Computed values

GeHf3C3Sn (P3m1), at 6 GPa
functional: GGA-PBEsol
D(E) averaged from about 0.2 eV below to about 0.2 eV above E_F: 0.137 states/eV per atom

MgZnSi2O6 (C2/c), +2.25% shear strain between [100] and [010]
functional: GGA-PBEsol
remark: doubtful
harmonic average of the effective mass of holes over crystal directions: 4.725 m_0

Hf4CN3 (Cmmm)
functional: rev-vdW-DF2
D(E) averaged from about 0.2 eV below to about 0.2 eV above E_F: 0.269 states/eV per atom

TaNbO5 (Pm), +2.4% biaxial strain in the (010) plane
functional: GGA-PBE
lattice parameter a: 3.959 Å
unit cell dimension b: 3.845 Å
length of lattice vector c: 7.005 Å
density: 5.730 g/cm^3
average distance from each atom to its closest neighbor: 1.922 Å
shortest center-to-vertex distance in the Ta coordination polyhedron: 1.932 Å

CoCu (Cmmm)
functional: vdW-DF-C09
net magnetization: 0.8 μ_B/atom

WTiSSe3 (P3m1)
functional: GFN1-xTB (tight binding)
D(E) averaged from about 0.2 eV below to about 0.2 eV above E_F: 0.275 states/eV per atom

B2Al5P2As5 (R3m)
functional: PET-MAD-S 1.6 (machine-learned potential)
modulus of rigidity (Hill average): 52.34 GPa
Hill-averaged Young's modulus: 129.8 GPa
elastic stiffness coefficient c11: 151.4 GPa
elastic stiffness coefficient c12: 45.45 GPa
elastic stiffness coefficient c13: 41.06 GPa
elastic stiffness coefficient c33: 192.6 GPa

Ti2WSi2Ge4 (C2), +0.8% uniaxial strain along [010]
functional: r2SCAN meta-GGA
maximum first-shell W–neighbour separation r_max: 2.824 Å
average strain perpendicular to the loading direction: -0.117 %

Pd2InSn (P4/mmm)
functional: GGA-PBE
remark: doubtful: it includes the strain energy of another functional's geometry
enthalpy of formation: -0.3 eV/atom

cubic HfO2 (Fm-3m)
functional: PET-MAD-S 1.6 (machine-learned potential)
minimum optical phonon frequency ω_min at the Γ point (imaginary modes negative): 227.2 cm^-1

γ-Si3N4 (Fd-3m)
functional: SevenNet-0 (machine-learned potential)
enthalpy of formation: -1.0 eV/atom
expt.: formation enthalpy = -776 kJ/mol (powder, oxide melt drop solution calorimetry)

InScSeTe2 (R3m)
functional: DFT-LDA
enthalpy of formation: -0.8 eV/atom

NaCl-type ZrB
functional: PET-OMat-S (machine-learned potential)
volume per atom: 15 Å^3/atom

zincblende MgS
functional: r2SCAN meta-GGA
remark: without LO-TO splitting
ω_max(Γ): 339 cm^-1
expt.: MgS (Fm-3m): highest zone-centre phonon = 240 cm⁻¹ (infrared spectroscopy)

ordered Cd0.5Zn0.5S (P3m1), +3% biaxial strain in the (0001) plane
functional: GLLB-SC
harmonic average of the effective mass of holes over crystal directions: 0.470 m_0

Hf2ZrTiO8 (C222)
functional: LAK
remark: doubtful: it includes the strain energy of another functional's geometry
enthalpy of formation: -3.8 eV/atom

In3Al2GaSe4Te2, sheet, +3% uniaxial strain along a shortest lattice vector
functional: PBE+D4
remark: doubtful
harmonic average of the effective mass of holes over crystal directions: 3.710 m_0

In2AlN2As (Imm2)
functional: GGA-PBEsol
transverse sound velocity v_t of the polycrystalline aggregate: 2.852 km s⁻¹
θ_D from elastic constants: 368.3 K

ordered Mo0.75W0.25S2 (Imm2), -1% biaxial strain in the (010) plane
functional: optB88-vdW
E_strain: 3.210 meV/atom
average in-plane stress (tensile positive): -2.822 GPa

YbMg2Sb2 (P-3m1), -1.5% biaxial strain in the (0001) plane
functional: PET-OMat-S (machine-learned potential)
remark: doubtful: it relaxed to a cell whose proportions differ from the given one's by over 8%
E_strain: 3.286 meV/atom
average in-plane stress (tensile positive): -1.311 GPa

HfSi2O6 (C222), +2.4% shear strain between [100] and [001]
functional: PET-MAD-S 1.6+D3(BJ) (machine-learned potential)
E_strain: -0.009 meV/atom
shear stress: 0.060 GPa

MnNbO3 (R3c)
functional: PBE+U
maximum atom-resolved spin moment: 4.570 μ_B

Sn3C (Pmn2_1)
functional: GGA-PBE
remark: doubtful: it includes the strain energy of another functional's geometry
enthalpy of formation: 0.6 eV/atom

AlBN2 (P-3m1)
functional: PBE0@PBE
theoretical smallest direct gap: 4.305 eV